Task: estimate the PBE result for a neutral copper antisite on the iodine site in γ-copper iodide (space group F-43m, #216) (supercell size: 32 atoms, chemical potential limit: Cu-rich).
Answer: formation enthalpy 2.74 eV

Task: estimate the PBEsol result for FePO3 (space group R3m, #160).
Answer: largest atomic spin magnetic moment 3.734 μ_B

Q: What does PBE give for a (010)-oriented surface of RhCo2 (space group Immm, #71) (9.0 Å thick)?
A: The magnetic moment is 1.56 μB/atom.

Task: estimate the PBEsol result for Cu substituting for Au in MnFeAuAl (space group F-43m) (1 in 8).
Answer: substitution energy 0.22 eV

Q: What does PBEsol give for the (010) surface of CoNiGe2 (space group Pmc21) (11.9 Å film)?
A: The computed E_gap is 0.00 eV.

Task: estimate the PBE+D3(BJ) result for a substitutional bismuth atom in t-selenium (x_Bi = 11.1%).
Answer: computed E_LUMO − E_HOMO 0.000 eV

Q: What does r2SCAN give for Mn substituting for Fe (12-fold site) in Fe2As (space group P4/nmm) (1 in 16)?
A: The lattice parameter along the a axis is 3.768 angstrom, the cell parameter along the c axis is 5.891 angstrom, the mean distance between the dopant and its 12 nearest neighbours is 2.593 angstrom and the volume change per atom is -0.365 %.

Q: What does PBE give for a neutral nickel antisite on the silicon site (10-fold site) in PdNiSi4 (space group R-3m, #166) (supercell size: 24 atoms)?
A: The mean density of states in a window of roughly ±0.4 eV centred on EF is 0.303 states/eV per atom.

Task: estimate the r2SCAN result for a neutral oxygen vacancy in InGaO3 (space group R-3, #148) (40-atom cell, chemical potentials of the pure elements).
Answer: formation enthalpy 4.38 eV

Task: estimate the HSE06@PBE result for a (110)-oriented surface of zinc-blende ZnS (space group F-43m, #216) (3.8 Å thick).
Answer: electron affinity 2.92 eV
In experiments on it, the electron affinity is 3.8 eV ((110) face, photoemission ionisation energy minus band gap).

Q: What does r2SCAN give for S substituting for N (next to 1 In, 3 Sc and 2 Y) in YSc2InN4 (space group I-4m2) (1 in 16)?
A: The computed widest gap in the density of states around EF is 0.989 eV and the computed E_LUMO − E_HOMO is 0.000 eV.

Q: What does r2SCAN give for a (11-20)-oriented surface of CaSiGe (space group R3m, #160) (11.7 Å thick)?
A: The nearest-neighbor distance averaged over all atoms is 2.606 angstrom, the film thickness measured between the outermost atomic centers is 10.07 angstrom and the minimum atomic pair distance r_min is 2.361 angstrom.